Calculated properties

In experiments on HfSi (Pnma), the volume is 16.97 Å³/atom (diffraction). When FeB-type hafnium monosilicide is calculated with B3LYP, the atomic volume is 17.4 Å^3/atom. Measurements on K2B6O10 (phase not stated) find a formation enthalpy of -1107.4 kcal/mol (polycrystal, 298 K, solution calorimetry). We ran DFT-LDA on KB₃O₅ (potassium triborate) (P2₁/c, #14) and found that its formation energy from the elements is -2.70 eV/atom.